Computed values

Compound & Space group & System & Functional & Remark & Result & experiment \\
\hline
SiC$_2$(11$\bar{2}$0) & P$\bar{3}$m1, No. 164 & 8.7 Å thick & rev-vdW-DF2 & - & WF 5.1 eV & - \\
ScGaN$_2$ & R$\bar{3}$m, No. 166 & Ti dopant on a Sc site ($\mathrm{Ti_{Sc}}$), on 1 of 7 sublattice sites & DFT (PBEsol) & - & unit-cell edge length a 3.085 Å; length of lattice vector c 14.78 Å; average nearest-neighbor distance at the 6-coordinate dopant site 2.128 Å; atomic volume change ΔΩ/Ω$_0$ -1.118 % & - \\
SnGeO$_4$ & Cmmm, No. 65 & neutral interstitial H atom ($\mathrm{H_{i}}$), supercell size: 24 atoms, reference: pure elements & DFT (PBE) & - & formation energy 0.5 eV & - \\
Cu2AgTaSe4 & P-42m & Mo substituting for Ta, 1 in 4 & PBE+U & - & total spin moment per cell 1 Bohr magnetons; largest atomic spin magnetic moment 0.687 Bohr magnetons & - \\
BaCr2As2 & I4/mmm & (101) surface, 11.4 Å film & DFT (PBEsol) & not the ground state & mean distance to the closest neighbouring atom 2.565 Å; slab thickness between the outermost nuclei 10.16 Å; shortest interatomic distance d$_{min}$ 2.372 Å & - \\
Bi$_2$O$_2$Te & I4/mmm, No. 139 & - & r2SCAN meta-GGA & - & volume per atom 20 Å³/atom & - \\
Si(111) & - & film thickness: 12.6 Å, termination: H & DFT-LDA & - & IP 4.7 eV & - \\
B1 HfN(001) & - & 4.5 Å thick & DFT (PBEsol) & - & WF 3.0 eV & HfN (Fm-3m): work function 3.7 eV \\
Cd3SSe2 & P-3m1 & (10-10) surface, 10.2 Å film & DFT (PBEsol) & - & mean distance to the closest neighbouring atom 2.563 Å; slab thickness between the outermost nuclei 9.411 Å; shortest interatomic distance d$_{min}$ 2.470 Å & - \\
L10 PdPt(110) & P4/mmm, No. 123 & 5.8 Å thick & DFT (PBEsol) & - & DOS near E$_F$ (about ±0.2 eV) 1.899 states/eV per atom & - \\
Ti$_4$Ta$_2$HfVSi$_8$ & Cmmm, No. 65 & - & DFT (PBEsol) & - & average nearest-neighbor distance around Hf (CN = 12) 2.805 Å & - \\
Ga$_2$AlAsSb$_2$ & C2, No. 5 & Si dopant on a Sb site ($\mathrm{Si_{Sb}}$) (next to 4 Ga), on 1 of 10 sublattice sites & r2SCAN meta-GGA & - & theoretical largest E$_g$ near the Fermi energy 0.648 eV; theoretical energy gap between occupied and unoccupied states 0.000 eV & - \\
TiTaW2 & P-3m1 & - & DFT-LDA & - & DOS near E$_F$ (about ±0.4 eV) 1.022 states/eV per atom & - \\
Sn & Imma & (100) surface, 11.5 Å film & DFT (PBEsol) & doubtful: the k-mesh, or the interpolation on it, may be too coarse & DOS near E$_F$ (about ±0.2 eV) 0.442 states/eV per atom & - \\
KLaTiO$_4$(100) & P4/nmm, No. 129 & 7.6 Å thick & DFT (PBEsol) & - & theoretical minimum direct energy gap 3.011 eV & bulk KLaTiO4 (P4/nmm): band gap 4.09 eV (powder) \\
GaAl$_4$P$_5$ & I$\bar{4}$, No. 82 & - & DFT (PBEsol) & - & volume per atom 20 Å³/atom & - \\